Relaxed structures from a DFT study of Ir on Ti's site in Pb2ZrTiO6 (R3m)

They can include metastable forms and reference structures, such as a clean host or a free molecule. Learned potentials proposed many of the starting structures, and made any amorphous part.

A periodic cell (IrO36Pb12Ti5Zr6, charge -4, atomic moments summing to 0.9 μB), relaxed in r2SCAN with forces of up to 0.14 eV/Å left:
60
Lattice="5.7339 -6.621 -4.7477 -2.867 8.2762 -4.7477 5.7339 6.621 4.7477" pbc="T T T"
O 4.28 2.437 -7.821
Pb 2.837 4.336 -7.201
O 4.786 1.062 -5.393
O 5.497 -1.696 -5.283
Ir 2.754 1.05 -5.345
O 4.334 5.745 -5.255
O 7.204 5.853 -5.267
O 2.729 3.342 -5.183
O 1.439 5.853 -5.161
Pb 2.874 -1.581 -4.869
Pb 0.045 3.456 -4.904
Pb 5.698 3.241 -4.842
Zr 5.745 -0.091 -3.907
Zr 8.6 4.975 -3.893
Zr 2.856 4.983 -3.833
O 7.181 9.013 -3.157
O 7.323 -0.936 -2.922
O 5.601 1.657 -2.86
O 7.124 3.902 -2.912
O 1.452 8.94 -2.862
O 4.201 -0.885 -2.793
O 4.362 4.014 -2.827
O 1.325 4.126 -2.782
O 2.964 6.716 -2.832
Pb 5.873 6.979 -2.753
O 4.292 8.983 -2.84
Pb 3.008 1.542 -2.666
Pb -0.214 6.981 -2.651
Pb 8.695 1.799 -2.564
O 8.592 6.479 -2.618
Ti 2.921 -1.667 -1.488
Ti 8.505 -1.672 -1.514
Ti 0.045 3.354 -1.525
Ti 5.747 3.372 -1.55
Ti 2.857 8.252 -1.479
O 6.488 7.844 -0.778
O 7.146 2.368 -0.656
O 8.523 -0.076 -0.56
O 10.07 2.324 -0.623
O 5.868 4.968 -0.592
O 2.82 9.879 -0.568
O 2.941 -0.028 -0.531
O 1.523 7.31 -0.517
O 4.479 2.533 -0.417
O 1.371 2.587 -0.437
O 4.108 7.35 -0.372
O 4.331 12.424 -0.428
Pb -0.035 0.164 -0.147
Pb 2.987 5.231 -0.107
Pb 5.685 -0.021 -0.036
Zr 2.927 1.777 0.75
Zr 8.512 1.793 0.779
Zr 5.869 6.686 0.796
O 4.338 5.641 1.829
O 4.283 10.509 1.882
O 2.976 3.324 2.013
O 7.21 5.561 1.963
O 5.841 8.3 1.965
O 8.707 3.233 2.156
Pb 5.618 3.589 2.28

A periodic cell (IrO78Pb26Ti12Zr13, charge -1), relaxed in r2SCAN:
130
Lattice="11.4679 -3.3105 4.7477 8.6009 1.6552 -9.4954 2.867 8.2762 9.4954" pbc="T T T"
O 9.97 2.518 -7.607
Ir 8.611 1.654 -6.377
O 12.988 0.737 -5.304
O 7.169 0.726 -5.24
O 10.144 0.871 -5.248
O 8.527 3.375 -5.249
Pb 11.389 3.258 -4.791
Zr 11.474 0.008 -3.877
Zr 17.2 0.009 -3.886
Zr 8.613 4.949 -3.873
O 12.947 -0.98 -2.872
O 18.65 -0.917 -2.866
O 15.636 -0.789 -2.875
O 5.814 1.749 -2.851
O 17.315 1.764 -2.873
O 10.096 4.015 -2.855
O 7.036 4.184 -2.85
O 12.781 4.158 -2.863
O 11.587 1.748 -2.848
Pb 8.659 1.636 -2.456
Pb 14.347 1.657 -2.437
Pb 11.473 6.617 -2.447
Ti 14.345 -1.657 -1.502
Ti 5.759 3.302 -1.496
Ti 11.493 3.309 -1.496
Ti 17.207 3.315 -1.504
O 2.801 -0.005 -0.573
O 8.533 -0.006 -0.574
O 14.25 0.003 -0.58
O 4.357 2.407 -0.559
O 10.086 2.405 -0.576
O 15.817 2.416 -0.58
O 7.224 2.55 -0.57
O 12.961 2.56 -0.557
O 18.684 2.589 -0.557
O 11.402 4.96 -0.56
O 17.12 4.97 -0.574
O 12.958 7.373 -0.569
O 10.104 7.526 -0.579
Pb 17.309 -0.059 -0.045
Pb 5.748 -0.014 -0.033
Pb 11.496 -0.009 -0.034
Pb 14.347 4.949 -0.029
Pb 8.608 4.951 -0.031
Zr 8.62 1.644 0.871
Zr 14.371 1.636 0.878
Zr 2.885 1.664 0.866
Zr 11.483 6.612 0.868
Zr 17.209 6.612 0.883
O 11.569 -1.565 1.871
O 4.359 0.686 1.875
O 10.089 0.689 1.876
O 15.823 0.691 1.886
O 7.055 0.845 1.868
O 12.785 0.85 1.87
O 2.973 3.418 1.875
O 8.697 3.398 1.87
O 14.456 3.394 1.87
O 20.189 3.417 1.88
O 12.95 5.634 1.877
O 7.217 5.651 1.876
O 18.686 5.655 1.877
O 9.909 5.808 1.873
O 15.645 5.816 1.879
O 11.556 8.317 1.896
Pb 8.635 -1.662 2.298
Pb 14.397 -1.662 2.303
Pb 5.74 3.312 2.309
Pb 11.503 3.319 2.309
Pb 17.215 3.279 2.309
Pb 8.634 8.273 2.348
Pb 14.331 8.314 2.336
Ti 5.755 0.001 3.241
Ti 11.491 0.002 3.247
Ti 8.618 4.952 3.244
Ti 14.353 4.966 3.245
Ti 20.078 4.958 3.245
O 10.103 -0.926 4.167
O 7.236 -0.756 4.169
O 12.951 -0.783 4.172
O 5.674 1.648 4.17
O 11.413 1.642 4.183
O 17.133 1.651 4.185
O 7.22 4.047 4.171
O 12.958 4.044 4.167
O 18.696 4.061 4.179
O 4.36 4.207 4.166
O 10.083 4.185 4.17
O 15.827 4.194 4.175
O 8.502 6.595 4.19
O 14.287 6.594 4.194
O 20.022 6.62 4.173
Pb 8.617 1.684 4.716
Pb 14.351 1.669 4.714
Pb 5.77 6.618 4.715
Pb 17.199 6.629 4.718
Pb 11.485 6.73 4.704
Zr 5.725 3.299 5.62
Zr 11.484 3.328 5.626
Zr 17.222 3.312 5.627
Zr 8.632 8.274 5.621
O 7.216 2.354 6.614
O 12.962 2.366 6.62
O 9.917 2.523 6.619
O 15.652 2.518 6.616
O 5.84 5.058 6.614
O 11.581 5.069 6.625
O 17.311 5.062 6.626
O 4.338 7.308 6.64
O 10.069 7.288 6.648
O 7.031 7.48 6.62
O 12.775 7.483 6.638
Pb 11.452 -0.015 7.093
Pb 8.611 4.978 7.056
Pb 14.349 4.968 7.051
Ti 14.343 1.655 7.994
Ti 5.748 6.62 7.994
Ti 11.481 6.606 7.997
O 12.957 0.796 8.941
O 14.275 3.314 8.922
O 10.093 5.706 8.936
O 15.816 5.727 8.928
O 7.227 5.861 8.921
O 12.956 5.859 8.928
O 18.662 5.852 8.938
Pb 11.478 3.293 9.46
Zr 14.356 4.959 10.364
O 12.787 4.174 11.373
O 8.711 6.712 11.367
Pb 14.33 4.983 14.139

A periodic cell (IrO78Pb26Ti12Zr13, charge +1, atomic moments summing to 1.8 μB), relaxed in r2SCAN:
130
Lattice="11.4679 -3.3105 4.7477 8.6009 1.6552 -9.4954 2.867 8.2762 9.4954" pbc="T T T"
O 9.9 2.537 -7.571
Ir 8.602 1.641 -6.33
O 12.922 0.758 -5.292
O 10.007 0.943 -5.273
O 15.82 0.871 -5.269
O 8.459 3.31 -5.252
O 7.183 0.766 -5.242
Pb 11.5 3.258 -4.741
Zr 17.208 -0.015 -3.852
Zr 11.514 -0.061 -3.841
Zr 8.614 4.923 -3.835
O 11.53 1.712 -2.858
O 12.938 -0.994 -2.829
O 18.69 -0.962 -2.77
O 15.645 -0.791 -2.83
O 5.778 1.733 -2.816
O 17.323 1.729 -2.846
O 10.068 3.972 -2.82
O 12.771 4.125 -2.837
O 7.007 4.185 -2.81
Pb 8.701 1.586 -2.433
Pb 14.359 1.628 -2.396
Pb 11.485 6.634 -2.416
Ti 14.339 -1.679 -1.459
Ti 5.77 3.295 -1.463
Ti 11.479 3.3 -1.465
Ti 17.202 3.292 -1.459
O 10.084 7.468 -0.554
O 2.731 -0.036 -0.506
O 8.507 -0.026 -0.536
O 14.242 -0.038 -0.523
O 4.327 2.381 -0.526
O 10.083 2.353 -0.536
O 15.814 2.368 -0.539
O 7.188 2.521 -0.514
O 12.934 2.502 -0.537
O 18.681 2.551 -0.532
O 11.39 4.921 -0.513
O 17.096 4.943 -0.527
O 12.954 7.335 -0.529
Pb 17.247 -0.054 -0.013
Pb 5.796 -0.006 -0.021
Pb 11.507 0.005 -0.019
Pb 8.632 4.976 -0.009
Pb 14.332 4.976 -0.013
Zr 8.62 1.649 0.907
Zr 2.909 1.654 0.91
Zr 14.354 1.651 0.917
Zr 11.473 6.639 0.9
Zr 17.244 6.589 0.905
O 11.535 -1.609 1.93
O 10.053 0.628 1.918
O 4.359 0.711 1.919
O 15.776 0.658 1.93
O 7.053 0.806 1.909
O 12.772 0.817 1.916
O 2.988 3.411 1.905
O 8.684 3.384 1.921
O 14.443 3.401 1.914
O 20.157 3.379 1.896
O 12.902 5.608 1.903
O 18.654 5.615 1.94
O 7.211 5.657 1.92
O 9.907 5.79 1.894
O 15.592 5.88 1.895
O 11.541 8.336 1.96
Pb 8.716 -1.618 2.315
Pb 14.452 -1.618 2.31
Pb 5.748 3.262 2.339
Pb 17.276 3.272 2.333
Pb 11.5 3.418 2.318
Pb 8.548 8.195 2.348
Pb 14.522 8.19 2.275
Ti 5.76 -0.027 3.279
Ti 11.499 0.023 3.268
Ti 8.595 4.934 3.282
Ti 14.354 4.946 3.277
Ti 20.091 4.958 3.286
O 10.098 -0.973 4.206
O 12.905 -0.833 4.229
O 5.665 1.634 4.208
O 11.391 1.621 4.232
O 17.091 1.633 4.233
O 7.222 4.032 4.226
O 18.691 4.014 4.208
O 12.957 4.055 4.218
O 4.352 4.194 4.216
O 10.093 4.21 4.204
O 15.823 4.229 4.213
O 8.496 6.597 4.212
O 14.223 6.629 4.189
O 19.975 6.571 4.254
Pb 11.626 -3.185 4.529
Pb 8.604 1.644 4.749
Pb 14.361 1.659 4.748
Pb 11.479 6.595 4.738
Pb 17.284 6.564 4.739
Pb 5.752 6.597 4.753
Zr 5.738 3.287 5.669
Zr 11.47 3.294 5.655
Zr 17.203 3.281 5.656
Zr 8.618 8.257 5.659
O 17.354 5.049 6.644
O 12.75 7.503 6.643
O 7.203 2.311 6.659
O 12.929 2.328 6.664
O 9.899 2.513 6.662
O 15.62 2.542 6.664
O 5.841 5.042 6.659
O 11.579 5.054 6.65
O 4.296 7.255 6.681
O 10.052 7.271 6.669
O 7.015 7.488 6.665
Pb 11.457 0.047 7.09
Pb 8.612 4.949 7.084
Pb 14.325 4.887 7.089
Ti 14.343 1.614 8.036
Ti 5.756 6.603 8.03
Ti 11.475 6.599 8.029
O 12.943 0.743 8.967
O 14.227 3.282 8.959
O 10.074 5.702 8.968
O 15.821 5.671 8.957
O 7.208 5.849 8.96
O 12.94 5.847 8.957
O 18.67 5.84 8.968
Pb 11.512 3.254 9.493
Zr 14.348 4.951 10.388
O 12.767 4.153 11.418
O 8.614 6.692 11.413

A periodic cell (IrO78Pb26Ti12Zr13, charge +3, atomic moments summing to 1.8 μB), relaxed in r2SCAN with forces of up to 0.11 eV/Å left:
130
Lattice="11.4679 -3.3105 4.7477 8.6009 1.6552 -9.4954 2.867 8.2762 9.4954" pbc="T T T"
O 9.858 2.478 -7.611
Ir 8.61 1.644 -6.38
O 10.068 0.94 -5.364
O 8.542 3.241 -5.362
O 7.339 0.793 -5.284
O 12.936 0.751 -5.318
O 15.815 0.863 -5.315
Pb 11.51 3.321 -4.768
Zr 11.503 -0.018 -3.865
Zr 17.211 -0.015 -3.877
Zr 8.608 4.978 -3.867
O 12.915 -0.995 -2.853
O 15.616 -0.798 -2.898
O 5.808 1.74 -2.888
O 11.532 1.737 -2.868
O 17.242 1.741 -2.891
O 10.083 4.021 -2.879
O 7.042 4.141 -2.878
O 12.785 4.135 -2.872
O 18.662 -0.972 -2.781
Pb 8.622 1.637 -2.452
Pb 14.396 1.645 -2.45
Pb 11.464 6.592 -2.45
Ti 14.332 -1.655 -1.498
Ti 5.757 3.286 -1.516
Ti 11.47 3.288 -1.501
Ti 17.203 3.288 -1.5
O 2.715 -0.024 -0.551
O 8.523 -0.002 -0.582
O 14.274 -0.019 -0.572
O 4.297 2.41 -0.583
O 10.057 2.418 -0.565
O 15.809 2.389 -0.574
O 7.176 2.511 -0.57
O 12.924 2.521 -0.559
O 18.681 2.502 -0.594
O 17.15 4.944 -0.567
O 11.415 4.955 -0.557
O 12.931 7.373 -0.55
O 10.052 7.467 -0.569
Pb 5.787 -0.033 -0.056
Pb 8.616 4.969 -0.059
Pb 11.462 -0.013 -0.044
Pb 17.162 0.004 -0.028
Pb 14.302 4.968 -0.048
Zr 2.931 1.661 0.85
Zr 8.61 1.655 0.877
Zr 14.32 1.661 0.878
Zr 11.456 6.632 0.851
Zr 17.21 6.591 0.868
O 15.813 0.684 1.841
O 11.51 -1.619 1.898
O 4.344 0.709 1.893
O 10.069 0.671 1.881
O 7.043 0.806 1.866
O 12.794 0.777 1.893
O 2.909 3.394 1.859
O 8.607 3.399 1.884
O 14.422 3.408 1.873
O 20.135 3.39 1.868
O 12.899 5.617 1.862
O 7.239 5.741 1.868
O 9.936 5.745 1.856
O 18.667 5.652 1.885
O 15.592 5.867 1.872
O 11.556 8.358 1.985
Pb 8.401 8.163 2.236
Pb 8.632 -1.663 2.296
Pb 14.332 -1.619 2.269
Pb 5.788 3.286 2.309
Pb 17.218 3.277 2.297
Pb 11.485 3.44 2.268
Pb 14.52 8.218 2.275
Ti 5.765 -0.006 3.246
Ti 11.457 0.035 3.232
Ti 8.594 4.959 3.242
Ti 14.332 4.968 3.243
Ti 20.072 4.96 3.26
O 8.554 6.644 4.149
O 10.077 -0.959 4.174
O 12.87 -0.883 4.18
O 5.697 1.644 4.177
O 11.399 1.617 4.206
O 17.118 1.634 4.166
O 7.184 4.104 4.176
O 12.927 4.064 4.173
O 18.66 4.061 4.169
O 4.326 4.175 4.179
O 10.06 4.194 4.173
O 15.791 4.202 4.174
O 14.224 6.629 4.161
O 19.974 6.594 4.198
Pb 11.6 -3.129 4.38
Pb 8.602 1.639 4.711
Pb 14.331 1.662 4.694
Pb 5.678 6.588 4.714
Pb 11.459 6.629 4.725
Pb 17.254 6.607 4.684
Zr 5.745 3.301 5.636
Zr 11.458 3.326 5.601
Zr 17.175 3.284 5.593
Zr 8.547 8.247 5.635
O 12.902 2.317 6.62
O 7.236 2.375 6.63
O 9.943 2.443 6.625
O 15.62 2.48 6.613
O 17.342 5.042 6.612
O 5.79 5.06 6.628
O 11.536 5.073 6.606
O 10.057 7.317 6.612
O 7.021 7.473 6.628
O 12.753 7.481 6.587
O 4.301 7.31 6.651
Pb 11.519 0.191 7.007
Pb 14.332 4.992 7.042
Pb 8.594 4.946 7.058
Ti 14.355 1.641 7.99
Ti 5.724 6.598 8.006
Ti 11.456 6.625 7.986
O 12.92 0.738 8.908
O 14.262 3.286 8.914
O 10.064 5.739 8.933
O 15.825 5.699 8.927
O 7.197 5.84 8.917
O 12.942 5.858 8.895
O 18.716 5.867 8.895
Pb 11.45 3.306 9.464
Zr 14.32 4.941 10.339
O 12.762 4.15 11.377
O 8.609 6.696 11.372

A periodic cell (IrO78Pb26Ti12Zr13, charge -3), relaxed in r2SCAN:
130
Lattice="11.4679 -3.3105 4.7477 8.6009 1.6552 -9.4954 2.867 8.2762 9.4954" pbc="T T T"
Ir 8.561 1.191 -5.563
O 6.522 1.193 -5.535
O 10.611 1.165 -5.466
O 13.146 0.753 -5.206
O 8.54 3.197 -4.994
Pb 11.465 3.369 -4.792
Zr 11.49 0.052 -3.894
Zr 17.118 0.101 -3.932
Zr 8.601 4.996 -3.833
O 18.673 -0.902 -3.158
O 12.982 -0.884 -2.902
O 5.828 1.795 -2.889
O 12.884 4.066 -2.851
O 15.729 -0.909 -2.826
O 11.423 1.792 -2.824
O 17.302 1.752 -2.821
O 10.168 4.194 -2.79
O 7.029 4.25 -2.797
Pb 8.621 1.454 -2.717
Pb 14.323 1.931 -2.469
Pb 11.34 6.641 -2.381
Ti 14.273 -1.623 -1.494
Ti 17.27 3.337 -1.49
Ti 5.796 3.361 -1.504
Ti 11.436 3.365 -1.47
O 2.96 0.053 -0.648
O 4.358 2.46 -0.607
O 15.766 2.51 -0.586
O 12.954 2.585 -0.572
O 17.147 4.999 -0.584
O 11.509 5.059 -0.56
O 8.543 -0.05 -0.482
O 14.244 -0.01 -0.534
O 7.153 2.607 -0.487
O 18.635 2.575 -0.456
O 10.138 2.582 -0.396
O 10.042 7.561 -0.447
O 12.926 7.578 -0.418
Pb 5.803 -0.025 -0.078
Pb 17.233 0.058 -0.065
Pb 11.489 0.006 -0.047
Pb 8.609 4.967 -0.024
Pb 14.302 4.957 -0.034
Zr 8.603 1.687 0.818
Zr 2.969 1.758 0.79
Zr 14.348 1.673 0.859
Zr 17.177 6.629 0.892
Zr 11.475 6.705 0.959
O 1.392 0.796 1.588
O 11.534 -1.526 1.828
O 7.033 0.852 1.822
O 12.747 0.883 1.838
O 9.973 5.613 1.836
O 18.689 5.649 1.839
O 4.309 0.678 1.908
O 10.047 0.724 1.903
O 15.778 0.74 1.909
O 2.878 3.424 1.893
O 8.532 3.379 1.927
O 14.429 3.403 1.884
O 20.233 3.43 1.94
O 12.95 5.611 1.869
O 7.229 5.702 1.889
O 15.676 5.77 1.915
Pb 8.584 8.586 2.095
Pb 14.275 8.602 2.133
Pb 14.395 -1.589 2.25
Pb 8.611 -1.513 2.231
Pb 17.127 3.335 2.312
Pb 5.883 3.397 2.297
Pb 11.479 3.396 2.292
O 11.463 8.042 2.437
Ti 5.741 0.054 3.238
Ti 11.477 0.072 3.229
Ti 8.649 5.031 3.246
Ti 14.313 5.032 3.257
Ti 20.031 5.021 3.26
O 10.115 -0.901 4.137
O 12.961 -0.769 4.099
O 7.303 -0.666 4.103
O 5.728 1.704 4.149
O 19.912 6.655 4.14
O 11.439 1.645 4.219
O 17.109 1.697 4.197
O 10.035 4.107 4.182
O 12.942 4.057 4.186
O 18.64 4.106 4.166
O 4.313 4.198 4.191
O 7.207 4.165 4.217
O 15.771 4.198 4.201
O 8.711 6.645 4.167
O 14.245 6.627 4.227
Pb 11.452 -3.107 4.565
Pb 8.578 1.792 4.695
Pb 14.335 1.773 4.712
Pb 11.481 6.678 4.655
Pb 17.119 6.65 4.692
Pb 5.758 6.769 4.691
Zr 17.202 3.338 5.637
Zr 5.708 3.412 5.615
Zr 8.617 8.325 5.552
Zr 11.458 3.312 5.66
O 7.192 2.362 6.581
O 9.884 2.527 6.642
O 12.998 2.464 6.64
O 15.666 2.491 6.631
O 17.188 5.084 6.62
O 4.412 7.422 6.609
O 7.125 7.377 6.573
O 11.506 5.031 6.718
O 5.743 5.07 6.721
O 10.101 7.428 6.659
O 12.806 7.5 6.674
Pb 11.461 -0.664 7.085
Pb 14.292 4.917 7.052
Pb 8.58 5.067 7.066
Ti 14.29 1.633 8.008
Ti 11.47 6.612 8.005
Ti 5.72 6.657 8.008
O 14.264 3.319 8.937
O 10.014 5.783 8.928
O 15.656 5.799 8.87
O 7.199 5.859 8.94
O 12.938 0.784 8.985
O 18.37 5.699 9.045
O 12.871 5.803 8.968
Pb 11.467 3.317 9.458
Zr 14.324 4.974 10.374
O 12.804 4.149 11.415
O 8.719 6.725 11.371

A periodic cell (IrO78Pb26Ti12Zr13, charge -2, atomic moments summing to 1 μB), relaxed in r2SCAN:
130
Lattice="11.4679 -3.3105 4.7477 8.6009 1.6552 -9.4954 2.867 8.2762 9.4954" pbc="T T T"
Ir 8.61 1.342 -5.824
O 6.672 1.101 -5.436
O 10.556 1.119 -5.426
O 13.124 0.729 -5.255
O 8.585 3.269 -5.06
Pb 11.445 3.35 -4.782
Zr 11.539 0.035 -3.878
Zr 17.135 0.063 -3.894
Zr 8.613 4.971 -3.822
O 18.706 -0.791 -3.024
O 13.002 -0.9 -2.877
O 5.765 1.791 -2.874
O 17.28 1.796 -2.857
O 15.713 -0.892 -2.823
O 11.502 1.785 -2.833
O 12.878 4.085 -2.833
O 7.033 4.215 -2.814
O 10.171 4.166 -2.8
Pb 8.606 1.459 -2.612
Pb 14.314 1.861 -2.435
Pb 11.423 6.639 -2.376
Ti 14.27 -1.621 -1.49
Ti 5.783 3.334 -1.497
Ti 11.449 3.344 -1.475
Ti 17.259 3.309 -1.49
O 2.91 0.034 -0.59
O 8.559 0.005 -0.567
O 4.333 2.481 -0.584
O 15.78 2.5 -0.583
O 12.955 2.564 -0.556
O 17.178 4.998 -0.578
O 14.268 -0.003 -0.538
O 10.1 2.531 -0.471
O 7.169 2.55 -0.538
O 18.649 2.554 -0.493
O 11.499 5.014 -0.549
O 10.028 7.503 -0.483
O 12.911 7.498 -0.473
Pb 5.82 -0.039 -0.065
Pb 11.497 0.008 -0.023
Pb 17.255 0.012 -0.046
Pb 8.626 4.96 -0.023
Pb 14.295 4.959 -0.031
Zr 2.969 1.735 0.846
Zr 8.618 1.666 0.839
Zr 14.358 1.665 0.88
Zr 17.197 6.614 0.886
Zr 11.477 6.685 0.934
O 1.392 0.861 1.706
O 11.52 -1.528 1.845
O 7.042 0.844 1.824
O 9.97 5.631 1.849
O 4.333 0.687 1.929
O 10.079 0.746 1.905
O 12.784 0.849 1.87
O 15.809 0.767 1.916
O 2.88 3.448 1.901
O 8.524 3.391 1.893
O 14.43 3.407 1.883
O 20.173 3.439 1.921
O 12.955 5.616 1.87
O 7.244 5.732 1.897
O 18.708 5.696 1.853
O 15.681 5.785 1.915
Pb 14.419 8.493 2.214
Pb 8.643 -1.62 2.285
Pb 14.339 -1.583 2.304
Pb 17.141 3.294 2.316
Pb 5.899 3.377 2.303
Pb 11.499 3.403 2.301
O 11.495 8.117 2.289
Pb 8.474 8.437 2.259
Ti 5.778 0.041 3.24
Ti 11.473 0.056 3.253
Ti 8.648 5.017 3.253
Ti 14.328 5.023 3.253
Ti 20.058 4.99 3.275
O 12.944 -0.791 4.138
O 7.299 -0.698 4.115
O 10.104 -0.896 4.151
O 11.449 1.646 4.234
O 5.756 1.686 4.165
O 17.146 1.683 4.205
O 10.049 4.125 4.172
O 12.931 4.08 4.176
O 18.634 4.13 4.173
O 4.328 4.204 4.193
O 7.204 4.151 4.199
O 15.771 4.177 4.196
O 8.679 6.641 4.177
O 14.273 6.63 4.21
O 19.965 6.653 4.166
Pb 11.48 6.72 4.644
Pb 11.474 -3.13 4.727
Pb 8.591 1.742 4.711
Pb 14.333 1.747 4.721
Pb 17.179 6.607 4.692
Pb 5.681 6.675 4.718
Zr 17.206 3.319 5.628
Zr 5.717 3.366 5.619
Zr 8.54 8.299 5.612
Zr 11.466 3.324 5.651
O 7.224 2.416 6.607
O 13.008 2.503 6.65
O 15.671 2.499 6.638
O 9.902 2.551 6.648
O 11.494 5.098 6.644
O 17.201 5.078 6.609
O 4.373 7.403 6.634
O 7.064 7.397 6.629
O 10.138 7.519 6.583
O 12.8 7.541 6.605
O 5.739 5.072 6.674
Pb 11.464 -0.452 7.077
Pb 8.559 4.932 7.07
Pb 14.327 4.884 7.059
Ti 14.309 1.631 8.014
Ti 11.472 6.597 7.979
Ti 5.731 6.656 8.027
O 14.305 3.332 8.944
O 7.173 5.826 8.943
O 10.005 5.832 8.89
O 12.88 5.83 8.936
O 15.701 5.794 8.906
O 12.94 0.823 8.994
O 18.459 5.693 8.964
Pb 11.471 3.257 9.482
Zr 14.322 4.975 10.386
O 12.8 4.148 11.411
O 8.703 6.727 11.353

A periodic cell (IrO78Pb26Ti12Zr13, atomic moments summing to 0.9 μB), relaxed in r2SCAN:
130
Lattice="11.4679 -3.3105 4.7477 8.6009 1.6552 -9.4954 2.867 8.2762 9.4954" pbc="T T T"
O 9.949 2.518 -7.612
Ir 8.601 1.659 -6.368
O 12.953 0.757 -5.313
O 10.065 0.863 -5.291
O 15.815 0.879 -5.31
O 8.497 3.316 -5.282
O 7.165 0.73 -5.242
Pb 11.463 3.314 -4.784
Zr 11.472 0.002 -3.882
Zr 17.191 0.01 -3.879
Zr 8.603 4.958 -3.875
O 12.928 -0.957 -2.871
O 15.633 -0.805 -2.877
O 17.291 1.748 -2.87
O 11.528 1.75 -2.867
O 10.084 4.02 -2.872
O 12.778 4.147 -2.874
O 7.034 4.174 -2.852
O 18.661 -0.948 -2.846
O 5.772 1.759 -2.848
Pb 8.659 1.635 -2.458
Pb 14.335 1.664 -2.431
Pb 11.469 6.634 -2.443
Ti 14.332 -1.65 -1.496
Ti 5.753 3.305 -1.493
Ti 11.472 3.314 -1.495
Ti 17.195 3.317 -1.498
O 2.795 -0.003 -0.567
O 8.538 -0.001 -0.568
O 14.259 0.004 -0.573
O 4.331 2.425 -0.56
O 10.064 2.423 -0.575
O 15.8 2.428 -0.573
O 7.199 2.542 -0.558
O 12.933 2.542 -0.569
O 18.677 2.552 -0.569
O 11.399 4.97 -0.561
O 17.142 4.965 -0.567
O 12.94 7.388 -0.564
O 10.09 7.519 -0.575
Pb 5.742 -0.009 -0.034
Pb 11.477 -0.011 -0.031
Pb 17.254 -0.034 -0.033
Pb 8.595 4.951 -0.029
Pb 14.328 4.974 -0.031
Zr 8.606 1.647 0.876
Zr 14.348 1.65 0.881
Zr 2.878 1.666 0.871
Zr 11.466 6.626 0.868
Zr 17.209 6.612 0.883
O 11.522 -1.573 1.882
O 4.355 0.704 1.876
O 10.081 0.705 1.883
O 15.813 0.718 1.888
O 7.048 0.831 1.876
O 12.781 0.831 1.874
O 2.958 3.421 1.872
O 8.672 3.405 1.869
O 14.412 3.41 1.872
O 20.155 3.401 1.883
O 7.212 5.677 1.882
O 12.935 5.668 1.873
O 18.685 5.669 1.887
O 9.909 5.804 1.878
O 15.629 5.827 1.874
O 11.526 8.357 1.911
Pb 8.642 -1.664 2.301
Pb 14.399 -1.661 2.299
Pb 5.733 3.312 2.312
Pb 11.489 3.327 2.308
Pb 17.214 3.275 2.314
Pb 8.578 8.255 2.338
Pb 14.404 8.304 2.309
Ti 5.756 0.004 3.246
Ti 11.484 0.009 3.244
Ti 8.607 4.955 3.246
Ti 14.34 4.97 3.245
Ti 20.069 4.961 3.252
O 10.09 -0.921 4.177
O 12.928 -0.801 4.174
O 5.672 1.649 4.175
O 11.411 1.643 4.185
O 17.13 1.659 4.19
O 7.202 4.061 4.173
O 12.94 4.071 4.173
O 18.679 4.073 4.186
O 4.337 4.186 4.173
O 10.064 4.175 4.173
O 15.803 4.2 4.177
O 8.497 6.599 4.194
O 14.263 6.619 4.178
O 20.028 6.617 4.185
Pb 11.485 -3.247 4.589
Pb 8.619 1.681 4.714
Pb 14.344 1.667 4.714
Pb 5.771 6.626 4.719
Pb 17.201 6.62 4.719
Pb 11.483 6.705 4.703
Zr 5.738 3.311 5.626
Zr 11.478 3.336 5.623
Zr 17.201 3.312 5.629
Zr 8.629 8.284 5.625
O 7.22 2.357 6.618
O 12.941 2.36 6.625
O 9.923 2.494 6.618
O 15.637 2.516 6.623
O 5.818 5.063 6.619
O 11.556 5.068 6.635
O 17.281 5.067 6.627
O 4.33 7.323 6.647
O 7.031 7.471 6.624
O 12.764 7.48 6.629
O 10.057 7.3 6.66
Pb 11.468 0.075 7.059
Pb 8.619 4.999 7.061
Pb 14.342 4.969 7.054
Ti 14.341 1.659 7.996
Ti 5.739 6.622 7.996
Ti 11.471 6.614 7.999
O 12.939 0.78 8.927
O 14.268 3.312 8.924
O 10.079 5.723 8.946
O 15.795 5.739 8.928
O 12.941 5.848 8.924
O 18.644 5.84 8.936
O 7.216 5.858 8.922
Pb 11.467 3.31 9.466
Zr 14.344 4.959 10.362
O 12.779 4.161 11.374
O 8.664 6.713 11.376
